{"formula": "UNi4Zn", "sg": "F-43m, no. 216", "xc": "r²SCAN+SOC", "calculated band gap [eV]": 0.00}
{"formula": "YNi4B", "sg": "P6/mmm", "xc": "DFT-LDA", "calculated band gap [eV]": 0.00, "lab value": "band gap 0 eV (a metal, no gap)"}